When monoclinic AlNb2W5 [No. 6] is calculated with HSE, the average DOS within approximately ±0.4 eV of the Fermi level is 0.484 states/eV per atom.
We ran r²SCAN on Fe on the Cu site in stannite Cu2CdSnS4 (1/8 substitution) and found that its M_tot per cell is 3.074 μB and its maximum local spin moment is 2.898 μB.
When a neutral Ge-on-Sn antisite (site 5 of 6) in Sn3GeSi [Cm] (30-atom cell) is calculated with r²SCAN50 (remark: doubtful), the theoretical largest Eg near the Fermi energy is 0.903 eV and the theoretical gap between the highest occupied and lowest unoccupied levels is 0.903 eV.
When tetragonal Ag5ZnP [No. 123] is calculated with HSE, the theoretical band gap Eg is 0.00 eV.
We ran HSE on a neutral Si antisite on the Ge site (site 2 of 6) in triclinic Ge11Si [No. 1] (periodic cell with 36 atoms) and found that its theoretical largest Eg near the Fermi energy is 0.804 eV and its theoretical gap between the highest occupied and lowest unoccupied levels is 0.804 eV.
We ran GGA-PBEsol on a (100)-oriented surface of tetragonal Ag8Al [No. 139] (12.8 Å thick film) and found that its surface formation energy is 1.18 J/m^2.
We ran r²SCAN on a neutral Al antisite on the La site in tetragonal La2Zn3InAl4 [No. 115] (30-atom cell, chemical potentials of the pure elements) and found that its E_form is 3.44 eV.
We ran BLYP on YScZr6Cu4 [I4mm] and found that its average DOS within approximately ±0.4 eV of the Fermi level is 0.891 states/eV per atom.
When Bi on the Sr site in alpha-Sr2VO4 [No. 139] (1/10 substitution) is calculated with GGA-PBEsol, the average DOS within approximately ±0.4 eV of the Fermi level is 0.271 states/eV per atom, the near-EF spin polarization is 71.86 %, the M_tot per cell is 5.287 μB and the maximum local spin moment is 0.862 μB.
We ran rev-vdW-DF2 on Br on the Se site (site 1 of 4) in monoclinic TaWS2Se2 [No. 6] (1/8 substitution) and found that its substitution energy E_sub is 0.51 eV.
We ran HSE on Sb on the Mo site in monoclinic Mo2ReSnS8 [No. 8] (1/4 substitution) and found that its average DOS within approximately ±0.4 eV of the Fermi level is 0.152 states/eV per atom.
When D019 Fe3Ge [P63/mmc] is calculated with HSE03, the average DOS within approximately ±0.4 eV of the Fermi level is 0.368 states/eV per atom, the near-EF spin polarization is -38.67 % and the maximum local spin moment is 3.103 μB. When Fe3Ge (P63/mmc) is measured, the ordered moment is 2 μB (hexagonal kagome, Mn3Sn type, for Fe).
We ran HSE06+D3(BJ) on a free-standing 2D crystal of trigonal GeBiTe3 [No. 162] (1L) and found that its electron affinity χ is 4.01 eV.
We ran r²SCAN on a neutral Cr vacancy in CrAl [Fd-3m] (32-atom cell) (remark: doubtful: the moment doesn't fit the electron count, so bands are partly filled on this k-mesh) and found that its M_tot per cell is 4.88 μB and its maximum local spin moment is 3.204 μB.
When trigonal CdZn3S3Se [No. 156] is calculated with N12-SX, the theoretical largest Eg near the Fermi energy is 2.613 eV and the theoretical gap between the highest occupied and lowest unoccupied levels is 2.613 eV.
We ran r²SCAN+rVV10 on a (010)-oriented surface of alpha-RuP4 (4.7 Å thick film) and found that its theoretical band gap Eg is 0.39 eV. Experimentally, bulk RuP4 (r, CdP4 type, P21/c) has a band gap of 0.38 eV (powder, 300 to 500 K, thermal gap, twice the resistivity activation energy, resistivity vs temperature).
When a neutral Mo antisite on the Se site (site 1 of 4) in trigonal TaMoS2Se2 [No. 156] (36-atom cell, chemical potentials of the pure elements) is calculated with optB88-vdW (remark: doubtful: it includes the strain energy of another functional's geometry), the E_form is 4.22 eV.
We ran GGA-PBEsol on a neutral Ni vacancy defect (site 3 of 4) in monoclinic Y3Ni8Ag [No. 8] (periodic cell with 36 atoms) (remark: doubtful: it relaxed to a cell whose proportions differ from the given one's by over 8%) and found that its average DOS within approximately ±0.4 eV of the Fermi level is 0.838 states/eV per atom.
We ran GGA-PBEsol on S substituting for N in Sc3N2 [R-3m] (1 in 14) and found that its average DOS within approximately ±0.4 eV of the Fermi level is 0.589 states/eV per atom.
When Zn on the In site in a sheet of InGeS3 (1/8 substitution) is calculated with HISS (remark: doubtful: the k-mesh, or the interpolation on it, may be too coarse), the theoretical largest Eg near the Fermi energy is 2.628 eV.
When monoclinic Pt2Cu3Al4 [No. 10] is calculated with r²SCAN, the unit-cell edge length a is 5.082 angstrom, the b-axis lattice constant is 4.054 angstrom and the lattice parameter c is 6.813 angstrom.
When a free-standing 2D crystal of monoclinic PtSnNb2S8 [No. 6] (1L) is calculated with rVV10, the cleavage energy Ecl is 0.44 J/m^2.
When a (101)-oriented surface of tetragonal Hf5SnSb2 [No. 140] (7.5 Å thick film) is calculated with vdW-DF-C09, the average DOS within approximately ±0.2 eV of the Fermi level is 1.013 states/eV per atom.
When Mg substituting for Ti in rhombohedral BaTiO3 [R3m] (1 in 7) is calculated with MGGAC, the M_tot per cell is 1.996 μB and the maximum local spin moment is 0.110 μB.
We ran GGA-PBEsol on W on the Pb site in galena (PbS) [No. 225] (1/16 substitution) (remark: doubtful: the moment doesn't fit the electron count, so bands are partly filled on this k-mesh) and found that its M_tot per cell is 3.332 μB and its maximum local spin moment is 1.639 μB.
We ran r²SCAN on the (100) surface of Cs2NiBr5 [I4mm] (11.3 Å film) and found that its net magnetic moment μ is 0.12 μB per atom.
We ran r²SCAN on Cu on the Zn site in tetragonal MgAgZn2Se4 [No. 121] (1/8 substitution) and found that its unit-cell edge length a is 5.670 angstrom, its lattice parameter c is 12.07 angstrom, its average distance from the impurity site to the 4 nearest atoms is 2.381 angstrom and its change in average atomic volume is -0.548 %.
When tetragonal Mg2OS [No. 122] is calculated with MACE-MPA-0+D3(BJ) (machine-learned potential), the mean atomic volume is 16.4 A^3/atom.
When a (001)-oriented surface of tetragonal HfFeGe [No. 129] (18.7 Å thick film) is calculated with N12 (remark: doubtful: it includes the strain energy of another functional's geometry), the surface formation energy is 1.27 J/m^2.
When a (11-20)-oriented surface of rhombohedral Cd3Hg2STe4 [No. 160] (9.0 Å thick film) is calculated with Stillinger-Weber (force field), the surface formation energy is 0.53 J/m^2.
We ran MS0 on a (010)-oriented surface of orthorhombic AgTlS [No. 62] (6.5 Å thick film) and found that its IP is 4.95 eV.
We ran BEEF-vdW on the (010) surface of AgZnInSe3 [Cm] (4.1 Å film) and found that its theoretical Eg (direct) is 1.534 eV.